Simulation summary

wurtzite LiBr (P63mc), -4.5% uniaxial strain along [1-100], other dimensions held / DFT (PBEsol) / wavenumber of the lowest-lying optical phonon at the Brillouin zone centre (negative if imaginary): 35.47 cm⁻¹ / ⟨ε∞⟩: 2.910 / directionally averaged long-wavelength refractive index: 1.706; vs measured: unstrained LiBr (Fm-3m): electronic permittivity 3.04 (squared refractive index extrapolated from visible to infinite wavelength), refractive index 1.784 (at 589.3 nm)
AgScTa2O7 (P4/mmm, tetragonal) / MACE-MPA-0+D3(BJ) (machine-learned potential) / wavenumber of the lowest-lying optical phonon at the Brillouin zone centre (negative if imaginary): -277.3 cm⁻¹
TaNbFe4In2 (R-3m, rhombohedral) / MACE-MPA-0 (machine-learned potential) / wavenumber of the lowest-lying optical phonon at the Brillouin zone centre (negative if imaginary): 110.5 cm⁻¹
Au4OS (P-43m, cubic) / DFT (PBE) / wavenumber of the lowest-lying optical phonon at the Brillouin zone centre (negative if imaginary): 37.79 cm⁻¹
MgCdSe2 (P3m1, trigonal) / DFT (PBEsol) / wavenumber of the lowest-lying optical phonon at the Brillouin zone centre (negative if imaginary): 22.13 cm⁻¹
PbSrHf2O6 (Pmm2, orthorhombic) / DFT (PBE) / wavenumber of the lowest-lying optical phonon at the Brillouin zone centre (negative if imaginary): 40.97 cm⁻¹
1T-PtS2, biaxially strained by -3.6% in the (0001) plane / GFN1-xTB (tight binding) / wavenumber of the lowest-lying optical phonon at the Brillouin zone centre (negative if imaginary): -340.1 cm⁻¹
vacancy-ordered double perovskite Rb2HfCl6 / DFT (PBEsol) / wavenumber of the lowest-lying optical phonon at the Brillouin zone centre (negative if imaginary): 20.33 cm⁻¹
hcp Os / DFT-LDA / wavenumber of the lowest-lying optical phonon at the Brillouin zone centre (negative if imaginary): 168.8 cm⁻¹
hexagonal LuSi2 / MACE-MPA-0 (machine-learned potential) / wavenumber of the lowest-lying optical phonon at the Brillouin zone centre (negative if imaginary): 135.5 cm⁻¹
alpha-GeTe (R3m), +2.25% biaxial strain in the (0001) plane, other dimensions held / DFT-LDA / wavenumber of the lowest-lying optical phonon at the Brillouin zone centre (negative if imaginary): 54.30 cm⁻¹
CaSO4 (F-43m, cubic), uniaxial [111] strain of -1% / DFT (PBE) / wavenumber of the lowest-lying optical phonon at the Brillouin zone centre (negative if imaginary): -41.31 cm⁻¹ / ⟨ε∞⟩: 1.835 / directionally averaged long-wavelength refractive index: 1.355 / birefringence n∥ − n⊥ relative to the optic axis: -0.002; vs measured: unstrained CaSO4 (anhydrite, Cmcm): electronic permittivity 2.5 (polycrystal, at optical frequencies), size of the birefringence 0.044 (at 589 nm); unstrained CaSO4 (orthorhombic, Cmcm): refractive index 1.569 (single value listed)
alpha-PtO2 (P-3m1, trigonal), (0001) plane strained biaxially by +3.6%, remaining dimensions unchanged / PBE+D3(BJ) / wavenumber of the lowest-lying optical phonon at the Brillouin zone centre (negative if imaginary): 461.6 cm⁻¹ / ⟨ε∞⟩: 9.677
Mg2ZrSnO6 (Fm-3m, cubic) / rigid-ion Morse (force field) / wavenumber of the lowest-lying optical phonon at the Brillouin zone centre (negative if imaginary): -245.0 cm⁻¹
Li2TaNbO6 (R-3, rhombohedral) / DFT (PBE) / wavenumber of the lowest-lying optical phonon at the Brillouin zone centre (negative if imaginary): -113.7 cm⁻¹ / ⟨ε∞⟩: 5.875 / directionally averaged long-wavelength refractive index: 2.424 / birefringence n∥ − n⊥ relative to the optic axis: 0.113
Hf3ZrS6Se2 (Pm, monoclinic) / PBE+D3(BJ) / wavenumber of the lowest-lying optical phonon at the Brillouin zone centre (negative if imaginary): 25.98 cm⁻¹
MgAgAs-type TiPtGe, (111) plane strained biaxially by +1%, remaining dimensions unchanged / PET-MAD-S 1.6 (machine-learned potential) / wavenumber of the lowest-lying optical phonon at the Brillouin zone centre (negative if imaginary): 199.6 cm⁻¹
chalcopyrite CuGaSe2, uniaxial ε_[001] = +1%, ε⊥ = 0 / PBEsol+D3(BJ) / wavenumber of the lowest-lying optical phonon at the Brillouin zone centre (negative if imaginary): 58.03 cm⁻¹
Ti3NbCo8 (P-4m2, tetragonal) / PET-OMat-S (machine-learned potential) / wavenumber of the lowest-lying optical phonon at the Brillouin zone centre (negative if imaginary): 35.52 cm⁻¹
MoFeGe (P-62m, hexagonal) / PET-OMat-S (machine-learned potential) (remark: not the ground state) / wavenumber of the lowest-lying optical phonon at the Brillouin zone centre (negative if imaginary): 55.72 cm⁻¹
CaCNSb (R3m), at 0.5 GPa / DFT (PBEsol) / wavenumber of the lowest-lying optical phonon at the Brillouin zone centre (negative if imaginary): 67.44 cm⁻¹
CeB6 (Pm-3m, cubic), uniaxial [111] strain of +0.5% / DFT (PBE) / wavenumber of the lowest-lying optical phonon at the Brillouin zone centre (negative if imaginary): 167.4 cm⁻¹
C (Fd-3m, cubic), biaxially strained by -1% in the (111) plane / DFT (PBEsol) / wavenumber of the lowest-lying optical phonon at the Brillouin zone centre (negative if imaginary): 1312 cm⁻¹ / ⟨ε∞⟩: 5.848 / directionally averaged long-wavelength refractive index: 2.418 / birefringence n∥ − n⊥ relative to the optic axis: 0.025; vs measured: unstrained C (diamond, Fd-3m): electronic permittivity 5.85 (square of refractive index), refractive index 2.41 (average index); unstrained C (graphite, P63/mmc): size of the birefringence 0.5 (single crystal)
AlBN2 (Pmmn, orthorhombic), under 4 GPa pressure / rev-vdW-DF2 / wavenumber of the lowest-lying optical phonon at the Brillouin zone centre (negative if imaginary): -373.5 cm⁻¹